Calculated properties

| Formula | Space group | System | Functional | Calculated Eg (direct) [eV] | observed |
|---|---|---|---|---|---|
| SnPb4S4Te | R3m | under uniaxial strain of +1.5% in the [010] direction | HSE03 | 0.487 | - |
| ordered Mg0.25Zn0.75O | Pm | - | HSE06@PBE | 2.992 | Mg0.25Zn0.75O (alloy, wurtzite, P63mc): band gap = 3.8 eV (film, 300 K, optical absorption) |
| ordered LiCl0.8Br0.2 | Immm | (010) plane strained biaxially by +2.4% | HSE06@PBE | 6.725 | - |
| As2Te3 | C2/m | - | DFT-HSE06 | 0.796 | band gap = 1.0 eV (monoclinic, 0 K) |
| PbTe | P63/mmc | - | DFT-r2SCAN | 1.395 | PbTe (rocksalt, Fm-3m): smallest direct gap = 0.32 eV (300 K) |
| PbSiS4 | I-4 | at 1.5 GPa | PBE+D3 | 0.826 | - |
| Zr3TiO8 | Amm2 | - | DFT-r2SCAN | 3.303 | - |
| antifluorite Rb2S | Fm-3m | (001) plane strained biaxially by -2% | HSE06@PBE | 3.335 | - |
| Ga3PAsSb | P3m1 | - | r²SCAN0 | 1.303 | - |
| LaYAl2O6 | P4/mmm | - | HSE06@PBE | 5.021 | - |
| AgNaClBr | R3m | - | PBE+D3 | 2.560 | - |
| cubic PbCsF3 | Pm-3m | - | DFT-HSE06 | 3.756 | - |